First-principles data

Task: estimate the vdW-DF3-opt2 result for ordered Hf0.5Ti0.5Cr2 (Pmma, #51) (under uniaxial strain of -4.5% in the [100] direction, other dimensions fixed).
Answer: calculated band gap 0.0 eV

Task: estimate the SCAN result for B2V (R-3m, #166).
Answer: mean density of states in a window of roughly ±0.2 eV centred on E_F 0.185 states/eV per atom

Task: estimate the HSEsol result for As4Se2S3 (C2/c).
Answer: strong-absorption edge at α = 10 × 10⁴ cm⁻¹ 2.151 eV, 589 nm reflectivity 33.82 %, index of refraction at 589 nm 3.744, index of refraction at 193 nm 2.036 and extinction coefficient at 193 nm 1.854

Task: estimate the DFT (r2SCAN) result for high quartz (O2Si).
Answer: E_f -3.0 eV atom⁻¹
When O2Si (phase not stated) is measured, the formation enthalpy is -911 kJ/mol, or -3.15 eV/atom.

Q: What does MACE-MPA-0 (machine-learned potential) give for InNb2Rh2 (I4/mmm, #139)?
A: The C44 is 61.13 GPa and the Poisson's ratio (Hill) is 0.372.

Q: What does hybrid DFT (HSE06) give for ordered Hf2.5Zr0.5ZnO (Amm2, #38) (under an applied pressure of 16 GPa)?
A: The average volume per atom is 15 Å3/atom.

Q: What does PET-OMAD-S (machine-learned potential) give for B2 BrCs (biaxially strained by -2.4% in the (110) plane, cell otherwise fixed)?
A: The E_strain is 5.579 meV/atom and the half-trace of the in-plane stress tensor (compression negative) is -1.054 GPa.

Task: estimate the HSE06+D3 result for C18H4F4N4S4 (P-1, #2) (under an applied pressure of 1.5 GPa).
Answer: average volume per atom 11 Å3/atom
As measured, C18H4F4N4S4 (P-1) at ambient pressure has a volume of 12.15 Å³/atom (93 K, diffraction).

Q: What does r²SCAN-L give for Mg3Pd2Y (P6/mmm, #191)?
A: The mean density of states in a window of roughly ±0.2 eV centred on E_F is 0.569 states/eV per atom.

Task: estimate the OFR2 result for Al5AsN3P (Imm2, #44) (+1% (010) biaxial strain).
Answer: mean density of states in a window of roughly ±0.2 eV centred on E_F 0.034 states/eV per atom

Task: estimate the DFT (PBEsol) result for AsCsK2O4 (I-42m, #121) (+1% [110] uniaxial strain) (remark: doubtful).
Answer: hole eff. mass (directional harmonic avg.) 3.252 m0

Q: What does MACE-MPA-0 (machine-learned potential) give for CrNb2TaW4 (R-3m, #166)?
A: The VRH shear modulus G is 102.8 GPa, the VRH Young's modulus is 275.1 GPa, the C11 is 411.5 GPa, the C12 is 206.3 GPa, the C13 is 227.9 GPa and the C33 is 403.2 GPa.

Task: estimate the DFT (r2SCAN) result for AlB2-type CrB2 (P6/mmm) (+3% biaxial strain in the (0001) plane) (remark: doubtful).
Answer: average volume per atom 8 Å3/atom
Measurements on unstrained CrB2 (P6/mmm) find a volume of 7.82 Å³/atom (diffraction).

Q: What does DFT (r2SCAN) give for Al3Ti2W (Amm2, #38)?
A: The average volume per atom is 16 Å3/atom.

Task: estimate the DFT (r2SCAN) result for BrCsGeO6 (P312, #149) (same cell size and shape as CsGeO6I) (remark: doubtful: two programs disagree under PBEsol).
Answer: calculated E_g^dir 1.825 eV

Task: estimate the MACE-MPA-0 (machine-learned potential) result for MoN2Ti (R-3m, #166).
Answer: average volume per atom 10 Å3/atom

Q: What does SevenNet-0 (machine-learned potential) give for MgSnH6 (R-3)?
A: The E_f is 0.1 eV atom⁻¹.

Task: estimate the DFT (PBEsol) result for CdPb4S3Se2 (I4/mmm, #139) (remark: doubtful).
Answer: hole eff. mass (directional harmonic avg.) 0.258 m0

Q: What does hybrid DFT (HSE06) give for Ag2HgSnSe4 (Pmn21) (+3% uniaxial strain along [010], other dimensions held)?
A: The calculated band gap is 0.4 eV.

Task: estimate the PET-OMat-S (machine-learned potential) result for Ag2PbSn3 (Pn-3m, #224).
Answer: VRH shear modulus G 3.14 GPa, VRH Young's modulus 9.20 GPa, C11 60.40 GPa, C12 37.53 GPa, C44 0.78 GPa and Poisson's ratio (Hill) 0.466

Task: estimate the hybrid DFT (HSE06) result for B6NP5 (Pmm2, #25) (+1.5% (001) biaxial strain).
Answer: largest B–ligand distance in the first coordination shell 1.979 angstrom and strain perpendicular to the (001) plane -0.671 %

Task: estimate the PBEsol+DMFT result for AgPd2S4 (P2/m, #10).
Answer: maximum PM-phase persistent d-shell moment 0.028 μB and maximum equal-time d-shell moment 0.998 μB

Q: What does hybrid DFT (HSE06) give for LaPdZn (Pnma, #62)?
A: The average volume per atom is 22 Å3/atom.

Q: What does HSE06+BSE give for NaAg2AlF6 (Fm-3m) (at 4.5 GPa)?
A: The lowest direct exciton binding energy is 1.982 eV and the 589 nm refractive index with excitonic contributions included is 1.592.

Task: estimate the rVV10 result for C3H3N7S3 (P-1).
Answer: calculated band gap 0.7 eV

Q: What does DFT (r2SCAN) give for CCuY (P42/mmc, #131)?
A: The E_f is -0.3 eV atom⁻¹.

Task: estimate the HSE06+D3 result for CS2 (Pa-3) (at 2 GPa).
Answer: average volume per atom 23 Å3/atom

Q: What does SCAN give for In6Rh2Pt (P-3m1)?
A: The mean density of states in a window of roughly ±0.2 eV centred on E_F is 0.482 states/eV per atom.

Q: What does HLE16 give for BaNiO8Te2 (R-3, #148) (parallel spin configuration)?
A: The maximum local spin moment is 1.496 μB.

Q: What does PBEsol+D3(BJ) give for cubic perovskite AlLaO3?
A: The average volume per atom is 11 Å3/atom.
When AlLaO3 (Pm-3m) is measured, the volume is 11.08 Å³/atom (diffraction).

Q: What does LDA (VWN) give for gamma-AlTi (P4/mmm, #123) (strained +4.5% in shear between [110] and [001])?
A: The mean density of states in a window of roughly ±0.2 eV centred on E_F is 0.942 states/eV per atom and the average Fermi velocity is 3.573 10⁵ m/s.

Q: What does DFT (r2SCAN) give for GeRh5 (C2/m, #12) (under an applied pressure of 9 GPa)?
A: The mean density of states in a window of roughly ±0.2 eV centred on E_F is 1.059 states/eV per atom.